DFT results

Crystal & Symmetry & Case & Functional & Remark & Refractive index & Birefringence & experiment \\
\hline
beta-Bi$_2$Mo$_2$O$_9$ & - & - & LDA & of the electrons alone, at long wavelengths & 2.39 & 0.0706 & - \\
β-PbF$_2$ & - & based on the r2SCAN crystal structure & r²SCAN with independent particles and HSE06's gap, at 589 nm & - & 1.84 & 0.000 & refractive index 1.818 (cubic, single crystal, at 400 nm) \\
cubic Na$_2$WO$_4$ & - & - & LDA & of the electrons alone, at long wavelengths & 1.72 & 0.000 & refractive index 1.679 (powder, at 589 nm, grain immersion) \\
Ag$_2$Mo$_2$O$_7$ & P-1 & - & revPBE+D3 & of the electrons alone, at long wavelengths & 2.42 & 0.304 & - \\